First-principles data

We ran DFT (PBEsol) on hexagonal Ti2GeN (space group No. 194) and found that its volume is 12 Å³/atom.
We ran DFT (r2SCAN) on hexagonal Ta2Ca3O3S4 (space group No. 173) and found that its volume is 19 Å³/atom.
When trigonal CsCdCoH6 (cesium cadmium cobalt hydride) (space group No. 149) (at 12 GPa) is calculated with AM05, the volume is 11 Å³/atom.
We ran rVV10 on C18H22Al2O4Se2 (space group P-1) (at 2 GPa) and found that its volume is 10 Å³/atom. As measured, C18H22Al2O4Se2 (P-1) at ambient pressure has a volume of 11.39 Å³/atom (163 K, diffraction).
We ran HSE06+D3(BJ) on monoclinic SbAsTe3 (space group No. 12) and found that its volume is 28 Å³/atom.
When triclinic NaLi3PtO4 (sodium lithium platinum oxide) (space group No. 1) (Cm order with 38% unlike pairs) is calculated with DFT (r2SCAN), the volume is 11 Å³/atom.
We ran rev-vdW-DF2 on hexagonal SnHgSeTe (space group No. 186) (at 4.5 GPa) and found that its volume is 29 Å³/atom.
We ran DFT (r2SCAN) on cubic RuPd3 intermetallic (space group No. 221) and found that its volume is 15 Å³/atom.
When cubic CuNb intermetallic (space group No. 221) is calculated with DFT-LDA, the volume is 14 Å³/atom.
We ran DFT (PBEsol) on orthorhombic ordered Mg0.25Cd0.75Te (space group No. 42) and found that its volume is 34 Å³/atom.
We ran vdW-DF-C09 on tetragonal Ti2VPtN (titanium vanadium platinum nitride) (space group No. 123) (-0.5% biaxial strain in the (110) plane) and found that its volume is 13 Å³/atom.
We ran DFT (r2SCAN) on hexagonal AlMn4C2As (space group No. 187) (spins ferromagnetic) and found that its volume is 11 Å³/atom.